Simulation summary

[CHGNet 0.3.0 (machine-learned potential)] In2MnFeO6 (space group P-6m2), +3.38% shear strain between [0001] and [1-100]: energy relative to the unstrained cell = 2.584 meV/atom, shear stress = 1.993 GPa
[DFT-PBE] ordered Si0.5Sn0.5 (space group P63mc, no. 186), P63mc configuration 2 prior to optimization (remark: doubtful: it includes the strain energy of another functional's geometry): energy relative to the R3m structure = 2.66 meV/atom
[SevenNet-0 (machine-learned potential)] HfTiN2 (space group P-6m2): shear modulus (Hill average) = 120.1 GPa, Young's modulus (Hill average) = 315.1 GPa, elastic constant C11 = 417.1 GPa, elastic constant C12 = 197.0 GPa, elastic constant C13 = 186.3 GPa, elastic constant C33 = 549.6 GPa
[DFT-PBE] ordered In0.4Ga0.6P0.2Sb0.8 (space group R3m, no. 160), -2% biaxial strain parallel to (10-10): volume = 29.9 Å³/atom
[DFT-PBE] ordered Pb3Hg0.5Zn0.5Se4 (space group P2/m, no. 10): volume = 29.5 Å³/atom
[DFT-PBE] zinc-blende ZnS (space group F-43m, no. 216) (remark: without LO-TO splitting): top optical phonon = 263 cm-1; vs expt.: highest zone-centre phonon = 278 cm⁻¹ (at 16 K, by Raman scattering)
[DFT (r2SCAN)] SnBi (space group Pm-3m, no. 221): energy of formation = 0.23 eV/atom
[DFT-PBEsol] hexagonal LaCl3, pressurized to 6 GPa: volume = 22.6 Å³/atom